SiO2 [I41/amd], +3% biaxial strain in the (100) plane / HSE06@PBE / calculated smallest direct gap: 8.056 eV; vs expt.: unstrained SiO2 (P42/mnm): optical gap 8.75 eV (single crystal, 290 K, optical absorption threshold)
Mn2Bi2Rh2O9 [Pbam] / PBE+U / total magnetic moment per atom: 0.66 Bohr magnetons per atom
ordered BeTe0.25Se0.75 [P-43m] / DFT (PBE) / hole effective mass (harmonic mean over directions): 0.334 mₑ
ordered SnS0.5Se0.25Te0.25 [Pm] / HSE06@PBE / calculated band gap Eg: 0.61 eV